Os2BSb (P21) by RPBE → volume per atom 16.9 Å3/atom
BaZrTe6 (#38) by PBE+D3(BJ) → volume per atom 30.2 Å3/atom
WMo2CrN4 (#164) by LAK → volume per atom 9.8 Å3/atom
WNb5 (#10) by PBEsol → volume per atom 17.1 Å3/atom
Ge9Si (#160), +1% uniaxial strain parallel to [11-20] by Tersoff (force field) → volume per atom 22.5 Å3/atom
TaNbCN (#25), +1% uniaxial strain parallel to [010] by PBE → volume per atom 11.3 Å3/atom
ThCr2Si2-type BaRu2As2 (#139) by r2SCAN → volume per atom 21.5 Å3/atom
FeB-type TiSi (Pnma) by PBEsol → volume per atom 14.5 Å3/atom
rhombohedral perovskite CsGeBr3, (0001) biaxial strain, ε = -1% by PET-OMAD-S (machine-learned potential) → volume per atom 33.1 Å3/atom
Ti3Ni5P4 (#6) by PBE → volume per atom 12.2 Å3/atom
Ti2V2Si3Pd (#6), +2% uniaxial strain parallel to [001] by PBE → volume per atom 14.9 Å3/atom
Mo4SSe5Te2 (#156), P3m1-ordered, unlike-pair fraction 12% by PBE+D3(BJ) → volume per atom 20.4 Å3/atom
Cd2ZnTe3 (I-4m2) by PBEsol → volume per atom 32.1 Å3/atom
LaNbO4 (#115) by SevenNet-l3i5 (machine-learned potential) → volume per atom 12.9 Å3/atom; vs experimental value: LaNbO4 (C2/c): volume 13.95 Å³/atom (diffraction)
Zr3HfO8 (#123), at 3 GPa by r2SCAN → volume per atom 10.8 Å3/atom
TiHfCN (#160), +3.6% uniaxial strain parallel to [1-100] by PBE → volume per atom 11.3 Å3/atom
Ba2CuO2Te (P4/mmm) by PET-OMat-S (machine-learned potential) → volume per atom 22.8 Å3/atom
wurtzite CdS by Stillinger-Weber (force field) → volume per atom 24.8 Å3/atom; vs experimental value: volume 25.12 Å³/atom (diffraction)
SiO2 (#19), (100) biaxial strain, ε = +0.75% by non-SCC DFTB (tight binding) → volume per atom 13.8 Å3/atom; vs experimental value: unstrained SiO2 (P212121): volume 15.57 Å³/atom (diffraction)
zinc-blende AlAs (F-43m), -1.2% uniaxial strain along [001] by SCAN → volume per atom 22.7 Å3/atom; vs experimental value: unstrained AlAs (F-43m): volume 22.67 Å³/atom (diffraction)
hcp Ir (P63/mmc) by PBE → volume per atom 14.5 Å3/atom; vs experimental value: Ir (Fm-3m): volume 14.15 Å³/atom (diffraction)
InAlGe (P63/mmc), at 8 GPa by SevenNet-l3i5 (machine-learned potential) → volume per atom 18.6 Å3/atom
NbW2Mo3C6 (P3m1), +1.5% uniaxial strain along [11-20] by PBE → volume per atom 10.7 Å3/atom
mohite (Cu2SnS3) by PBEsol → volume per atom 19.6 Å3/atom; vs experimental value: volume 20.11 Å³/atom (diffraction)
Hf3ZrS5Se3 (Cm) by r2SCAN+D3(BJ)-ATM → volume per atom 23.8 Å3/atom
NiAl3 (#139) by PET-MAD-S 1.6 (machine-learned potential) → volume per atom 13.7 Å3/atom
Sr5Si3 (#140), (001) biaxial strain, ε = +0.5% by PET-OMat-S (machine-learned potential) → volume per atom 32.7 Å3/atom; vs experimental value: unstrained Sr5Si3 (I4/mcm): volume 32.17 Å³/atom (298 K, diffraction)
TaWSSe3 (#156), -2% uniaxial strain parallel to [11-20] by PBE+D3(BJ) → volume per atom 19.7 Å3/atom
Ir2NiSi6 (#139) by PBEsol → volume per atom 14.5 Å3/atom
MgCdSSe (#160) by PET-OMat-S+D3(BJ) (machine-learned potential) → volume per atom 25.5 Å3/atom
SnGeS2Se2 (#6) by PBE+D3(BJ) → volume per atom 22.4 Å3/atom
post-perovskite MgGeO3 (#63) by PBEsol → volume per atom 9.2 Å3/atom; vs experimental value: MgGeO3 (C2/c): volume 10.88 Å³/atom (293 K, diffraction)